Simulation summary

* K₃CO₃F [No. 167]: PBE theoretical maximum bandgap in the neighbourhood of the Fermi energy 3.860 eV, theoretical energy gap between occupied and unoccupied states 3.860 eV
* InCu7O4 [C2/m], Mg substituting for Cu (site 1 of 4), 1 in 14: r2SCAN theoretical maximum bandgap in the neighbourhood of the Fermi energy 0.415 eV, theoretical energy gap between occupied and unoccupied states 0.000 eV
* In₂GaAlO₆ [No. 187], neutral O vacancy defect (v_O) (next to 1 Al), 30-atom supercell: HSE06@PBE theoretical maximum bandgap in the neighbourhood of the Fermi energy 1.828 eV, theoretical energy gap between occupied and unoccupied states 1.185 eV
* HfZrTi₂O₈ [No. 35], Bi replacing Hf (Bi_Hf), site fraction 1/4: PBEsol+U theoretical maximum bandgap in the neighbourhood of the Fermi energy 1.624 eV, theoretical energy gap between occupied and unoccupied states 0.020 eV
* SiO₂ (silicon dioxide) [No. 33]: HSE06@PBE theoretical maximum bandgap in the neighbourhood of the Fermi energy 7.430 eV, theoretical energy gap between occupied and unoccupied states 7.430 eV [experimental value: SiO2 (amorphous, fused silica): band gap = 8.9 eV]
* Mg3Zn2O5 [Immm], As substituting for O (site 1 of 3), 10% As: SCAN theoretical maximum bandgap in the neighbourhood of the Fermi energy 1.620 eV, theoretical energy gap between occupied and unoccupied states 0.000 eV
* monoclinic zirconium dioxide [No. 14]: PBE0 theoretical maximum bandgap in the neighbourhood of the Fermi energy 5.974 eV, theoretical energy gap between occupied and unoccupied states 5.974 eV [experimental value: band gap = 5.5 eV]
* Li₆Cl₅Br [No. 10], neutral Cl vacancy defect (v_Cl) (site 2 of 3), 24-atom supercell: PBEsol theoretical maximum bandgap in the neighbourhood of the Fermi energy 2.753 eV, theoretical energy gap between occupied and unoccupied states 0.339 eV